First-principles data

Experiment gives CeFe4P12 (Im-3) a bulk modulus of 162 GPa (filled skutterudite, high-pressure X-ray diffraction). Calculations on filled skutterudite CeFe4P12 [Im-3] with r2SCAN+D3 yield a K$_0$ of 176 GPa. Calculations on CsMnBr$_3$ (caesium manganese bromide) [P6$_3$/mmc] with r2SCAN+D3 yield a K$_0$ of 17 GPa. Calculations on eta-TiNi3 [P63/mmc] with r2SCANh yield a K$_0$ of 221 GPa. Calculations on brownmillerite-type dicalcium ferrite with optB88-vdW yield a K$_0$ of 128 GPa. Experiment gives CaF2 (Fm-3m) a bulk modulus of 84.5 GPa (adiabatic). With HSE06+D3, we obtain for α-calcium difluoride a K$_0$ of 89 GPa. Experimentally, Fe2TiO4 (spinel, Fd-3m) has a bulk modulus of 121 GPa. With optB88-vdW, we obtain for inverse spinel ferrous orthotitanate [Imma] a K$_0$ of 166 GPa. In experiments on Y3Fe5O12 (Ia-3d), the bulk modulus is 161.5 GPa (garnet, single crystal, 296 K, from single-crystal stiffnesses). Calculations on Y$_3$Fe$_5$O$_{12}$ (yttrium iron garnet) [Ia-3d] with r2SCAN0 yield a K$_0$ of 176 GPa. In experiments on BiCuOSe (P4/nmm), the bulk modulus is 83 GPa (powder, synchrotron XRD in diamond anvil cell). With B3LYP, we obtain for BiCuOSe (bismuth copper selenium oxide) [P4/nmm] a K$_0$ of 74 GPa. In the lab, Ca2N (R-3m) shows a bulk modulus of 48.9 GPa (powder, synchrotron XRD in a diamond anvil cell without pressure medium). Calculations on Ca$_2$N (calcium subnitride) [R-3m] with r2SCAN yield a K$_0$ of 37 GPa. As measured, FeOCl (Pmmn) has a bulk modulus of 45 GPa (FeOCl type, 6 K, XRD equation of state). Calculations on FeOCl [Pmmn] with r2SCAN+rVV10 yield a K$_0$ of 44 GPa. When AlO(OH) (Pnma) is measured, the bulk modulus is 145.3 GPa (ultrasonics by Haussühl). With revTPSS, we obtain for alpha-aluminium oxide hydroxide a K$_0$ of 151 GPa. When Mo (Im-3m) is measured, the bulk modulus is 266 GPa (isothermal, piston-cylinder compression). With PET-OMAD, Reuss's bound at 300 K, on a structure that the potential relaxed and DFT didn't, we obtain for body-centered cubic molybdenum a K$_0$ of 255 GPa. In the lab, Y3Ga5O12 (Ia-3d) shows a bulk modulus of 175 GPa (garnet, single crystal, from measured elastic constants, Brillouin scattering). Calculations on yttrium gallium garnet (YGG) with r2SCAN+D4 yield a K$_0$ of 179 GPa. In the lab, NaBrO3 (P213) shows a bulk modulus of 30.9 GPa (single crystal, 298 K, from single-crystal elastic constants). Calculations on NaBrO3 [P213] with BEEF-vdW yield a K$_0$ of 24 GPa. In experiments on C (Fd-3m), the bulk modulus is 442 GPa (diamond, isothermal). With B3LYP, we obtain for C [Fd-3m] a K$_0$ of 444 GPa. Calculations on ulexite (NaCaB$_5$O$_6$(OH)$_6$·5H$_2$O) with revTPSS yield a K$_0$ of 31 GPa. In the lab, BaSe (Fm-3m) shows a bulk modulus of 43 GPa (high-pressure x-ray diffraction). With rev-vdW-DF2, we obtain for B1 barium monoselenide a K$_0$ of 39 GPa. With vdW-DF3-opt2, we obtain for Cs$_2$W$_3$O$_9$(TeO$_3$) [P6$_3$] a K$_0$ of 60 GPa. In experiments on V3Ge (Pm-3n), the bulk modulus is 176.7 GPa (A15, 4 K, adiabatic). Calculations on A15 V$_3$Ge [Pm-3n] with RPBE yield a K$_0$ of 174 GPa. With OFR2, we obtain for Pb3Bi2S6 [Cmcm] a K$_0$ of 54 GPa. Experiment gives ZnTe (F-43m) a bulk modulus of 51 GPa (cubic ZnS type, mean cation polyhedral modulus, equals crystal's by symmetry). With LAK, we obtain for sphalerite zinc telluride a K$_0$ of 46 GPa. With r2SCAN, we obtain for SrIn2As2 [P63/mmc] a K$_0$ of 52 GPa. Experiment gives CaSi2O5 (C2/c) a bulk modulus of 178.2 GPa (titanite A2/a, isothermal, A2/a phase stable above about 0.2 GPa, K' fixed at 4, high-pressure X-ray diffraction). Calculations on titanite-type CaSi2O5 [C2/c] with vdW-DF-cx, Reuss's bound, as under hydrostatic pressure yield a K$_0$ of 164 GPa. Experimentally, CuWO4 (P-1) has a bulk modulus of 139 GPa. Calculations on triclinic cupric tungstate [P-1] with BLYP, Reuss's bound, as under hydrostatic pressure yield a K$_0$ of 16 GPa.